Computed values

Calculations on a (110)-oriented orthorhombic MgN2Si surface (Pna21, no. 33) with r2SCAN+rVV10 yield a surface energy of 2.34 J m-2.
With r2SCAN+rVV10, we obtain for a (0001)-oriented Co2GaRh3S8 surface (R-3m, no. 166) a surface energy of 1.02 J m-2.
Calculations on Ba4InO (Cmcm) with optB86b-vdW (remark: the magnetic order is undecided) yield a largest local moment of 0.05 μ_B, a saturation magnetisation μ_0M_s of 0.06 T and an abs(P(EF)) of 37 %.
With an optimally tuned hybrid (PBE-based, with a spin-orbit correction), we obtain for O8SeTe3 (P-1, no. 2) a calculated band gap indirectness (E_dir − Eg) from the optimally tuned hybrid of 0.03 eV.
With r2SCAN+rVV10, we obtain for Al2InSb3 (Cc, no. 9) a B0 of 54 GPa.
Calculations on a (01-18)-oriented OsRe2Ti2W3 surface (R-3m, no. 166) with r2SCAN yield an electron work function of 4.87 eV.
With r2SCAN+rVV10, we obtain for NiSbTi (P63mc, no. 186) a current spin polarization (I_maj − I_min)/(I_maj + I_min) of 0.00 %, a square root of the Fermi-surface average of v_F² of 1.44 10⁵ m/s, a lowest plasma frequency ωp along any direction of 0.64 eV, a ρ0λ of 57.0 10⁻¹⁶ Ω m², a ρ × λ (best axis) of 42.6 10⁻¹⁶ Ω m² and a resistivity times electron mean free path along the axis where the product is largest of 176.7 10⁻¹⁶ Ω m².
Calculations on AlLuO3 (P63cm, no. 185) (temperature: 300) with Boltzmann equation in PET-MAD, on a structure that the potential relaxed and DFT didn't yield a κC/(κP + κC) at 300 K (phonon BTE, ML potential) of 5.37 %, a τ_4ph⁻¹/τ_tot⁻¹ for heat-carrying phonons at T = 300 K (machine-learned potential, Boltzmann equation) of 4.4 %, a thermal-conductivity-weighted median phonon mean free path at 300 K from the BTE with a machine-learning interatomic potential of 62.1 nm, a MLIP lattice thermal conductivity in the a direction at 300 K from the phonon BTE of 12.13 W/m-K, a lattice thermal conductivity along the b axis at 300 K from the Boltzmann transport equation with a machine-learning potential of 12.13 W/m-K and a lattice thermal conductivity along the c axis at 300 K (BTE, MLIP) of 15.56 W/m-K. In the lab, AlLuO3 (perovskite, Pnma) shows a thermal conductivity of 11 W/(m K) (single crystal, undoped, approximate literature average).
Calculations on Sc4Hf2Tc3Al3 (P4/mmm) with r2SCAN yield a B0 of 113 GPa.
With Boltzmann equation in the hybrid HSE06, we obtain for CGaGeN (R3m, no. 160) (temperature: 300, grain: 20) an orientationally averaged κph at T = 300 K from the BTE with HSE06 force constants of 159.80 W/m-K, a smallest principal value of the HSE06 BTE lattice thermal conductivity tensor at 300 K of 156.65 W/m-K, a ratio of largest to smallest principal lattice thermal conductivity at 300 K from the phonon Boltzmann equation at the HSE06 level of 1.03, an average phonon linewidth-to-frequency ratio at 300 K from the Boltzmann transport equation with HSE06 of 0.17 %, a relative coherence contribution to the lattice thermal conductivity at 300 K (BTE, HSE06) of 0.19 % and an isotropically averaged κph for 20 nm grains at 300 K at the HSE06 level of 18.8 W/m-K.
With r2SCAN+rVV10, we obtain for Bi2Ca (Cmcm, no. 63) a volume per atom of 30.6 Å³ per atom. In experiments on it, the volume is 30.82 Å³/atom (diffraction).
Calculations on Th2CoB10 (Pbam) with r2SCAN yield a volume per atom of 10.1 Å³ per atom. Measurements on Th2CoB10 (Pbam) find a volume of 10.16 Å³/atom (diffraction).
With r2SCAN+rVV10, we obtain for Ca2F2O2 (P63/mmc, no. 194) a ρ of 3.08 g/cm³, an E_hull (compound itself excluded from the hull) of 87 meV atom⁻¹ and an atomisation energy per atom of 5.15 eV atom⁻¹.
Calculations on Ba6ZrO8 (Fm-3m) with r2SCAN+rVV10 yield a magnetic moment of 0.00 μ_B/atom.
Calculations on BaMgSi (P4/nmm) with r2SCAN+rVV10 yield an E_form of -0.49 eV atom⁻¹.
With r2SCAN+rVV10, we obtain for the (0001) surface of Y2InTe4 (R-3m) an electron work function of 6.00 eV.
With r2SCAN, we obtain for a (001)-oriented NbNi8Ta surface (P4/m, no. 83) (no spin) a surface energy of 2.61 J m-2.
Calculations on I3Lu (R-3c, no. 167) with G₀W₀@r2SCAN (with r2SCAN's spin-orbit coupling added) yield a calculated lowest direct energy gap at the G0W0 level including spin–orbit interaction of 4.44 eV and a calculated energy difference between the lowest direct and fundamental quasiparticle gaps (G₀W₀ including spin–orbit coupling) of 0.20 eV.
Calculations on AlO6Ta2 (P42/mnm, no. 136) with derived from Berry phases for the Born charges (r2SCAN) yield a max. principal BEC of Ta of 7.03 e.
Calculations on a (210)-oriented rutile-type FeO2 surface with r2SCAN yield a surface energy of 0.58 J m-2.
Calculations on Tb2Al (I4/mcm) with PBEsol yield an E_form of -0.19 eV atom⁻¹.
Calculations on Cu5O8V2 (P-1, no. 2) with r2SCANh yield a volume per atom of 12.6 Å³ per atom.
Calculations on Fr2O3Si (C2/m, no. 12) with PBEsol yield an E_form of -2.26 eV atom⁻¹.
Calculations on AlGa3P4 (I-42m, no. 121) with HSE06 yield a calculated band gap of 2.28 eV.